Simulation summary

We ran r²SCAN on a neutral vacancy on the O sublattice (next to 2 Ti) in Pb2ZrTiO6 (Amm2) (30-atom cell, μi = μi(pure element)) (remark: doubtful: it includes the strain energy of another functional's geometry) and found that its formation energy E_f is 5.1 eV. We ran GGA-PBEsol on Al2Cu(10-10) (P-3m1) (7.4-Å-thick slab) and found that its surface formation energy is 1.2 J/m^2. When MnP2O6 (P-31m) is calculated with PBEsol+U, the computed largest spacing between adjacent energy levels near the Fermi level is 4.240 eV and the computed HOMO-LUMO gap is 4.240 eV. Measurements on the (110) surface of GaAs (F-43m) find an ionisation energy of 5.49 eV ((110) face, photothreshold). We ran revPBE+D3 on the (110) surface of zinc-blende GaAs (F-43m) (12.2 Å film) and found that its ionisation energy is 4.7 eV. When a neutral Ag-on-Au antisite in PdAuAg6 (P4/mmm) (32-atom cell) is calculated with r²SCAN, the average DOS within approximately ±0.4 eV of the Fermi level is 0.240 states/eV per atom. When substitutional Ti on the Sc site in orthorhombic LaScO3 (12.5% Ti substitution) is calculated with PBE+U, the total spin magnetic moment of the cell is 1 μ_B and the largest local spin magnetic moment μ_spin is 0.825 μ_B. We ran GGA-PBEsol on substitutional P on the N site in Ti4C3N (R-3m) (site fraction 1/4) and found that its substitution energy is 3.4 eV. When TiTaNb2N4 (P3m1) is calculated with optB88-vdW, the average DOS within approximately ±0.4 eV of the Fermi level is 0.382 states/eV per atom. When a neutral vacancy on the N sublattice in MgGeN2 (R-3m) (28-atom cell, μi = μi(pure element)) is calculated with GGA-PBEsol, the formation energy E_f is 3.6 eV. When TiVO4(0 1 0) (Cmmm) (6.6-Å-thick slab) is calculated with GGA-PBE, the largest local spin magnetic moment μ_spin is 0.756 μ_B. We ran PBEsol+D3(BJ) on a freestanding sheet of Bi3SbSe2Te4 (Cm) (1 ML) (remark: doubtful) and found that its electron affinity (EA) is 5.1 eV. Experimentally, Ag (Fm-3m) has a mean surface energy of 1.14 J/m². We ran SCC-DFTB (tight binding) on hcp Ag(10-10) (9.9-Å-thick slab) and found that its surface formation energy is 1.1 J/m^2. When neutral antisite Sb on the P sublattice in InAlPSb (R3m) (28 atoms per supercell) is calculated with AM05, the average DOS within approximately ±0.4 eV of the Fermi level is 0.395 states/eV per atom. We ran r2SCAN+rVV10 on Sc2S3(0 1 0) (C2/m) (21.9-Å-thick slab) and found that its ionisation energy is 5.7 eV. We ran HSE06 on PbSnSSe(11-20) (R3m) (4.2-Å-thick slab) and found that its ionisation energy is 5.1 eV. We ran GGA-PBE on a freestanding sheet of PdNb2S6 and found that its lattice parameter a is 3.277 Å, its lattice parameter b is 18.25 Å, its mean nearest-neighbour distance is 2.416 Å, its out-of-plane distance between the outermost atoms is 3.667 Å and its average distance from Nb to its 7 nearest neighbors is 2.514 Å. When Sb substituting for Ge in GeSi5 (P-3m1) (1 in 6) is calculated with PET-OMAD-S (machine-learned potential), the substitution energy is 0.9 eV. We ran GGA-PBEsol on CoNiAs2 (Pnnm) and found that its average DOS within approximately ±0.4 eV of the Fermi level is 0.664 states/eV per atom. We ran LDA on a neutral vacancy on the Ga sublattice (site 2 of 2) in Ga3AlSb4 (Pmm2) (32 atoms per supercell) and found that its computed HOMO-LUMO gap is 0.000 eV. As measured, Zr (P63/mmc) has a volume of 23.28 Å³/atom (diffraction). We ran PET-MAD-S 1.6 (machine-learned potential) on alpha-Zr and found that its volume per atom is 24 Å³/atom. Experiment gives Ti2O3 (R-3c) a work function of 3.9 eV (single crystal, (10-12) face, UHV cleaved). We ran GGA-PBEsol on the (0001) surface plane of tistarite (Ti2O3) (9.3-Å-thick slab) and found that its vacuum work function is 3.2 eV. We ran GGA-PBEsol on substitutional O on the N site (next to 2 Nb and 4 Ti) in Ti4NbN5 (C2/m) (site fraction 1/15) and found that its lattice parameter a is 9.980 Å, its lattice parameter b is 2.995 Å, its unit-cell parameter c is 7.371 Å, its ⟨dNN⟩ (dopant site, 6-fold coordination) is 2.225 Å and its lattice volume change on a per-atom basis is 0.308 %. We ran GGA-PBE on Ga7AsP3Sb3 (R3) and found that its Hill-averaged shear modulus GH is 38.54 GPa, its E_VRH is 94.81 GPa, its C11 is 115.5 GPa, its C12 is 33.04 GPa, its C13 is 26.46 GPa and its C33 is 123.9 GPa. We ran PBE+D3(BJ) on neutral antisite S on the Se sublattice (site 1 of 5) in In8Se5S3 (Pm) (32-atom cell, μi = μi(pure element)) and found that its formation energy E_f is -0.2 eV.